Simulation summary

crystal & symmetry & case & functional & volume [Å³/atom] & observed \\
\hline
BiMnCa₂O₆ & #12 & -0.8% axial strain in the [010] direction & DFT (PBEsol) & 12.3 & - \\
ordered Nb₃As₀.₇₅P₀.₂₅ & #202 & - & PET-MAD-S 1.6 (machine-learned potential) & 16.7 & - \\
SbS₃ & #2 & - & rVV10 & 27.2 & - \\
ZnLi₂Br₂I₂ & #1 & - & DFT (r2SCAN) & 31.2 & - \\
Ag₃TeS₃F & #160 & - & PBEsol+D3 & 21.7 & - \\
V4FeZn & P4/mmm & - & MACE-MPA-0 (machine-learned potential) & 13.4 & - \\
chalcopyrite cadmium silicon arsenide & - & -1% axial strain in the [001] direction & DFT (PBEsol) & 23.6 & - \\
SiH4 & I-43m & -0.8% biaxial strain in the (111) plane & r²SCAN+rVV10 & 12.6 & - \\
Zn₃Hg₂MgTe₆ & #156 & ε_biax = -2.4% in the (10-10) plane & SevenNet-l3i5 (machine-learned potential) & 32.1 & - \\
Y₂ZnGeN₄ & #121 & - & hybrid DFT (HSE06) & 14.7 & - \\
BiNaRb₂ & #194 & - & DFT (PBEsol) & 42.5 & - \\
C₄H₁₀N₄O₂ & #14 & - & r²SCAN+D3(BJ) & 7.8 & volume 8.16 Å³/atom (173 K, diffraction) \\
In₂Rh & #69 & - & DFT (r2SCAN) & 21.1 & - \\
GeSnSTe & #11 & - & DFT (PBEsol) & 24.7 & - \\
PbCuLa & #186 & ε_biax = +1.5% in the (10-10) plane & DFT (PBEsol) & 24.9 & - \\
In3GaSb4 & I-42m & +1% uniaxial strain along [110] & PET-MAD-S 1.6 (machine-learned potential) & 33.5 & - \\
Cu₅Rh₃ & #119 & - & PET-OMat-S (machine-learned potential) & 12.8 & - \\
GaZnAgS₃ & #8 & ε_biax = -1% in the (001) plane & DFT (PBEsol) & 20.2 & - \\
Sn₃Li₂GeTe₆ & #12 & - & PET-OMAD-S (machine-learned potential) & 26.8 & - \\
InTa₄C₂As & #187 & - & DFT (PBEsol) & 14.6 & - \\
Ag₆AuCuSc₄ & #107 & - & PET-OMat-S (machine-learned potential) & 18.5 & - \\
Au₂Pt₄Se₃S₃ & #156 & - & MACE-MPA-0 (machine-learned potential) & 19.6 & - \\
ordered Zr₀.₅Ti₀.₅Se₂ & #10 & ε_biax = -2% in the (001) plane & rVV10 & 23.5 & unstrained Zr0.5Ti0.5Se2 (P2/m): volume 23.13 Å³/atom (diffraction) \\
Ta₆GeSb & #200 & - & DFT (LDA) & 17.1 & - \\
InPt₅Ge & #123 & ε_biax = -1.5% in the (001) plane & DFT (PBEsol) & 15.9 & - \\
TaCoSi & F-43m & - & DFT (r2SCAN) & 14.6 & - \\
CaIrO3-type magnesium metagermanate & - & - & DFT (PBEsol) & 9.2 & MgGeO3 (C2/c): volume 10.88 Å³/atom (293 K, diffraction) \\
VCu₂NaS₄ & #111 & -1.2% axial strain in the [110] direction & DFT (PBEsol) & 24.0 & - \\
C₇H₅NO₅ & #2 & - & r²SCAN+D3(BJ)-ATM & 9.7 & volume 10.21 Å³/atom (298 K, diffraction) \\
Sn₃Pd₇ & #12 & ε_biax = +1% in the (001) plane & HSE03 & 16.7 & - \\
Al₅Ag₄Ni & #156 & - & DFT (PBEsol) & 15.5 & - \\
ordered HgSe₀.₇₅Te₀.₂₅ & #160 & ε_biax = -2% in the (0001) plane & Stillinger-Weber (force field) & 28.8 & - \\